Computed values

LiAg2Al (P4/mmm) (+1% biaxial strain in the (001) plane) was studied in BLYP, where its volume equals 17.3 Å³ per atom. Measurements on unstrained LiAg2Al (Fm-3m) find a volume of 15.74 Å³/atom (diffraction).
ordered W₀.₅Mo₀.₅O₃ (P4/mmm) (at 2.5 GPa) was studied in DFT (r2SCAN), where its volume equals 13.6 Å³ per atom.
Ti₃Co₃Ge₂Si (P6̄) ((101̄0) in-plane biaxial strain of -1.5%) was studied in DFT-PBE, where its volume equals 13.3 Å³ per atom.
GaAl₂As₃ (P3m1) was studied in WC, where its volume equals 23.3 Å³ per atom.
Within GFN1-xTB (tight binding), zinc-blende SiGe (F-43m) is found to have a volume of 23.1 Å³ per atom.
In₂Ga₅P₇ (R3m) was studied in PET-OMat-S (machine-learned potential), where its volume equals 22.4 Å³ per atom.
Within DFT-PBE, SrCd₂As₂ (P3̄m1) is found to have a volume of 26.4 Å³ per atom.
Within DFT-PBEsol, InGaAl₂O₆ (R3) (-3% strain applied along the [112̄0] axis) is found to have a volume of 9.6 Å³ per atom.
Within SevenNet-l3i5 (machine-learned potential), Mn3Fe3Ge2 (R-3m) is found to have a volume of 11.8 Å³ per atom.
Ta₅NbC₆ (Cmmm) was studied in MACE-MPA-0 (machine-learned potential), where its volume equals 11.2 Å³ per atom.
Within SevenNet-0 (machine-learned potential), Ru₂PtCuAl₂ (P4/mmm) is found to have a volume of 13.8 Å³ per atom.
Within PBE+U, NaLi₂VO₃ (P4₂/mnm) is found to have a volume of 12.2 Å³ per atom.
AgLiZnS2 (I-4m2) was studied in SevenNet-0 (machine-learned potential), where its volume equals 18.2 Å³ per atom.
Within r2SCAN+D3(BJ)-ATM, ordered Sn₁.₅Ge₁.₅As₄ (R3̄m) is found to have a volume of 24.2 Å³ per atom.
InGaPAs (R3m) was studied in DFT (r2SCAN), where its volume equals 24.3 Å³ per atom.
GeSi₂O₆ (C222) was studied in DFT-PBEsol, where its volume equals 14.6 Å³ per atom.
Y₄Sc₂AlInN₈ (Pm) was studied in PET-OMat-S (machine-learned potential), where its volume equals 12.9 Å³ per atom.
Within PET-MAD-S 1.6 (machine-learned potential), inverse perovskite Sc₃InN ((001) in-plane biaxial strain of -4.5%) is found to have a volume of 16.6 Å³ per atom. In experiments on unstrained Sc3InN (Pm-3m), the volume is 17.60 Å³/atom (diffraction).
Within DFT-PBE, In₂Cu (P3̄m1) is found to have a volume of 21.4 Å³ per atom.
A7 Sb ((0001) in-plane biaxial strain of +3.6%) was studied in DFT-PBE, where its volume equals 32.9 Å³ per atom. In the lab, unstrained Sb (R-3m) shows a volume of 30.21 Å³/atom (299 K, diffraction).
WMoCSi (Pmm2) ((100) in-plane biaxial strain of -0.5%) was studied in DFT-PBE, where its volume equals 12.9 Å³ per atom.
Within PBE+U, Na₂V₃O₈ (P4bm) is found to have a volume of 15.9 Å³ per atom.
Within DFT (LDA), HgZnPI (Pmm2) ((001) in-plane biaxial strain of +2%) is found to have a volume of 27.4 Å³ per atom.
Na₂CoCrF₇ (C2/m) was studied in PBE+U, where its volume equals 13.2 Å³ per atom. As measured, Na2CoCrF7 (C2/c) has a volume of 12.62 Å³/atom (diffraction).